Simulation summary

formula  space group  system  experiment  method  remark  result
ZrAl3-type Pd3In  I4/mmm  -1% strain applied along the [001] axis  -  r²SCAN+SOC  -  volume 16 Å3/atom
ordered In0.25Ga0.75P  Pmm2  -  -  B1WC  -  volume 21 Å3/atom
TaW3Mo4  Pmmm  (100) biaxial strain, ε = +0.75%  -  HISS  doubtful  strain-induced change in total energy 3.544 meV atom⁻¹
AsCl2Br  P1  pressure: 6 GPa  -  HSE06+D3  -  min. optical phonon freq. at Γ (imag. as negative) 73.82 1/cm
TlBiS2  R3m  -  TlBiS2 (R-3m): volume 26.59 Å³/atom (295 K, diffraction)  SCAN  -  volume 27 Å3/atom
TiNbMoSi6  P2  -  -  MACE-MPA-0 (machine-learned potential)  -  Voigt–Reuss–Hill shear modulus 145.2 GPa; E_VRH 356.5 GPa; isotropic Poisson ratio (VRH) 0.228; speed of sound (longitudinal, polycrystalline) 8.809 km s⁻¹; transverse elastic wave velocity in the polycrystal 5.229 km s⁻¹; Debye temperature from elastic constants 713.9 K
VF5  Cc  -  VF5 (Pnma): volume 14.16 Å³/atom (diffraction)  rVV10  doubtful: two programs disagree under rVV10  volume 14 Å3/atom
PdAl2  Fm-3m  applied [110]–[001] shear of +2.25%  -  r²SCAN  without LO-TO splitting  ω_max(Γ) 281 1/cm
AlB2N3  Cmc2_1  -  -  GW (G0W0 from r²SCAN)  -  calculated minimum vertical band gap 6.526 eV
PbZn3Se2Te2  Pm  -  -  PET-OMat-S (machine-learned potential)  without LO-TO splitting  ω_max(Γ) 207 1/cm
La2Rh4FeNiB2  I4/mmm  -  -  v2-sregTM  -  density of states N(E) averaged over approximately EF ± 0.2 eV 0.544 states/eV per atom; spin polarisation in the vicinity of the Fermi level -83.17 %; maximum site-projected spin moment 2.019 μ_B
Y2C electride  R-3m  -  -  MS2  -  density of states N(E) averaged over approximately EF ± 0.2 eV 0.781 states/eV per atom; average vF 2.015 10⁵ m/s